First-principles data

At the GGA-PBE level, Ti2PbBaO6 (space group Pmm2) (+3% biaxial strain in the (001) plane, other dimensions held) (remark: doubtful) shows an effective mass of electrons of 0.77 mₑ.
According to DFT-LDA, AgCuAl2 (space group P4mm) (on the lattice of AgCuIn2) has an electronic DOS in a window of about ±0.2 eV centered on the Fermi energy of 0.425 states/eV per atom.
According to r²SCAN, PtSe2 (space group Pa-3) (at 3 GPa) has an electronic DOS in a window of about ±0.4 eV centered on the Fermi energy of 0.566 states/eV per atom.
At the PBE+D2 level, LiAsSe2 (space group C2/m) shows a computed energy gap of 0.23 eV. In the lab, LiAsSe2 (Cc) shows an optical gap of 1.06 eV (at an unstated temperature).
According to PBE+U, MnLiNaF4 (space group P4_122) has a largest local spin magnetic moment μ_spin of 4.670 μB.
At the GGA-PBEsol level, InGaTe2 (space group I222) shows an atomic volume of 28.4 Å3/atom.
According to DFT-LDA, SrCo2As2 (space group I4/mmm) (+6.75% shear strain between [001] and [110]) has an electronic DOS in a window of about ±0.2 eV centered on the Fermi energy of 0.879 states/eV per atom, an electron spin polarization in an energy window around EF of 16.40 % and a largest local spin magnetic moment μ_spin of 0.294 μB.
According to GGA-PBEsol, VNb2CN2 (space group P3m1) (on the lattice of VW2CN2) has a mean nearest-neighbour distance of 2.125 Å and a mean Nb-site bond distance (CN = 6) of 2.178 Å.